cubic Ga4As3P in P-43m, P-site vacancy by r2SCAN with HSE06 band edges (remark: further charges may be stable) -> emission bandwidth at 300 K for hole capture by a center of charge 0 0.37 eV
beta-calcium tetraborate, (100)-oriented surface, outermost layer B, subsurface 2 O, from the bulk band edges by r2SCAN meta-GGA -> conduction band minimum below the vacuum level 1.1 eV
monoclinic SbSe2 in C2/m, (20-1)-oriented surface, outermost layer Se, subsurface Se and Sb, from the bulk band edges by HSE06 hybrid DFT -> IP 5.4 eV
orthorhombic digallium pentatelluride (Ga2Te5) in Cmc2_1, substitutional F impurity at the Te site, 4a site (0, 0.14, 0.57), most favorable growth conditions for the defect by r2SCAN+rVV10 with HSE06 band edges -> formation energy ΔEf with the Fermi level at the center of the bandgap 1.15 eV
monoclinic TlRhO2 in P2_1/m by r2SCAN+rVV10 -> exfoliation energy per unit area 28.9 meV Å⁻², exfoliation energy per atom 61 meV atom⁻¹, monolayer ionization energy 3.58 eV
SnS0.75Se0.25 in Pnma, random alloy by HSE06 hybrid DFT -> theoretical band gap in the presence of spin-orbit coupling 1.14 eV, theoretical minimum direct band gap 1.45 eV, theoretical band-gap bowing -0.08 eV; vs experiment: SnS0.75Se0.25 (alloy, orthorhombic, Pnma): smallest direct gap 1.2 eV (film, UV-Vis transmission)
chalcopyrite InGaP2, substitutional O impurity at the P site by HSE06 hybrid DFT (remark: further charges may be stable) -> (-1/+1) level relative to the valence band maximum 1.20 eV, (-1/+1) level's depth below the conduction band minimum 0.77 eV
cubic Mo3Pd2N in P4_132, dilute substitutional O impurity at the N site by r2SCAN meta-GGA (remark: with a chemical potential of -1.19 eV for the replaced atom) -> dissolution energy from the elemental solute -2.18 eV
zinc-blende GaAs in F-43m, Ag on Ga's site by r2SCAN with HSE06 band edges (remark: further charges may be stable) -> unpaired-electron count n_unp at a net charge of -1 1, unpaired-electron count n_unp at a net charge of -2 0.00
ZnIn2SnO6 in R3, (11-20) surface, ending in O over O and O, from the bulk band edges by r2SCAN meta-GGA -> conduction band minimum below the vacuum level 5.5 eV
zinc-blende InP in F-43m, N on P's site next to O on P's site by r2SCAN meta-GGA -> (0/+1) level relative to the valence band maximum 0.84 eV, (-1/0) level relative to the valence band maximum 0.97 eV
anti-K2NiF4-type Sr4P2O, (001)-oriented surface, outermost layer Sr, subsurface P by r2SCAN+rVV10 -> γ_surf 0.7 J/m2
trigonal SnB2O3F2 in P31m, interstitial F by r2SCAN+rVV10 with HSE06 band edges -> (-1/+1) level relative to the valence band maximum 2.00 eV, (-1/+1) level's depth below the conduction band minimum 3.80 eV
cuprite copper(I) oxide, migration of the Cr interstitial, +1 charge state, unpaired electrons: 5 by r2SCAN meta-GGA (remark: The search reached its limit of time before it had tried every likely hop, so a lower path is likelier than usual; In HSE06, in the smaller cell, the end of a hop relaxed to below the form that HSE06's barrier counts from, so that barrier may be too low by about 0.2 eV) -> barrier to long-range migration in three dimensions 1.14 eV
tetragonal In2GeSe in I-42d, (101)-oriented surface, outermost layer half a layer of In, subsurface Se by r2SCAN+rVV10 -> occupied surface-state energy referenced to the valence band top 0.32 eV, mean in-plane tensile surface stress 1.4 N/m
bixbyite indium(III) oxide, migration of the Mn interstitial, +2 charge state, unpaired electrons: 5 by CCSD(T) embedded in RPA+ (remark: this method missed its lab check) -> E_mig for diffusion in three dimensions 0.96 eV
rhombohedral ScInO3 in R-3, substitutional Cl impurity at the O site, defect formation energy minimized over growth conditions by r2SCAN with HSE06 band edges (remark: further charges may be stable) -> formation energy ΔEf with the Fermi level at the center of the bandgap 1.45 eV
trigonal SrMg2As2 in P-3m1, Sr-site vacancy, defect formation energy minimized over growth conditions by r2SCAN+rVV10 with HSE06 band edges -> formation energy ΔEf with the Fermi level at the center of the bandgap 1.24 eV
cubic AlTa7N8 in Fm-3m, (110)-oriented surface, outermost layer half a layer of Ta, subsurface 2 N by r2SCAN meta-GGA -> γ_surf 1.9 J/m2
monoclinic W(PO4)F in C2/c, (110)-oriented surface, outermost layer half a layer of W, subsurface F, from the bulk band edges by r2SCAN+U -> IP 6.9 eV
cubic HfTaCr4 in F-43m, (110)-oriented surface, outermost layer half a layer of Cr, subsurface HfTaCr2 by r2SCAN meta-GGA -> E_vac − EF 4.3 eV
θ-aluminum oxide, defect pair of a substitutional N impurity at the O site and interstitial H by PBE0 -> complex binding energy (isolated defects minus complex) for N_O⁺¹ + H_i⁺¹ -> (N_O-H_i)⁺² -0.30 eV, complex binding energy (isolated defects minus complex) for N_O⁻¹ + H_i⁺¹ -> (N_O-H_i)⁰ 2.14 eV, complex binding energy (isolated defects minus complex) for N_O⁻¹ + H_i⁻¹ -> (N_O-H_i)⁻² -0.78 eV
rhombohedral Tb7FeI12 in R-3, (11-20)-oriented surface, outermost layer I, subsurface I, from the bulk band edges by r2SCAN+rVV10 (remark: 4f levels left out) -> conduction band minimum below the vacuum level 3.9 eV
Tb3CuSnS7 in P63, Sn vacancy by HSE06 hybrid DFT (remark: 4f levels left out) -> (-4/-2) level relative to the valence band maximum 1.87 eV, (-4/-2) level's depth below the conduction band minimum 0.69 eV